Simulation summary

According to r²SCAN+rVV10, Zn2(OH)4·3H2O (#5) has a wavenumber of the most intense Raman band in the region above 50 cm⁻¹ of 2965 cm⁻¹, a Raman scattering efficiency of the strongest peak above 50 cm⁻¹ of 84.4 10⁻⁹ per cm and steradian, a Raman efficiency summed over all non-longitudinal modes above 50 cm⁻¹ of 300.8 10⁻⁹ per cm and steradian, an integrated intensity of the strongest Raman peak relative to the total above 50 cm⁻¹ (LO modes excluded) of 28 % and a maximum phonon frequency ω_max at the Gamma point (no NAC) of 3756 cm⁻¹.
At the r²SCAN+D4 level, cubic nitrogen(IV) oxide shows a wavenumber of the most intense Raman band in the region above 50 cm⁻¹ of 85 cm⁻¹, a Raman scattering efficiency of the strongest peak above 50 cm⁻¹ of 716.6 10⁻⁹ per cm and steradian, a Raman efficiency summed over all non-longitudinal modes above 50 cm⁻¹ of 1769.4 10⁻⁹ per cm and steradian, an integrated intensity of the strongest Raman peak relative to the total above 50 cm⁻¹ (LO modes excluded) of 41 % and a maximum phonon frequency ω_max at the Gamma point (no NAC) of 1798 cm⁻¹. In the lab, it shows a highest zone-centre phonon of 1724 cm⁻¹ (Raman).
At the r²SCAN+rVV10 level, ThNI (P4/nmm) shows a wavenumber of the most intense Raman band in the region above 50 cm⁻¹ of 93 cm⁻¹, a Raman scattering efficiency of the strongest peak above 50 cm⁻¹ of 759.4 10⁻⁹ per cm and steradian, a Raman efficiency summed over all non-longitudinal modes above 50 cm⁻¹ of 1275.2 10⁻⁹ per cm and steradian, an integrated intensity of the strongest Raman peak relative to the total above 50 cm⁻¹ (LO modes excluded) of 60 % and a maximum phonon frequency ω_max at the Gamma point (no NAC) of 571 cm⁻¹.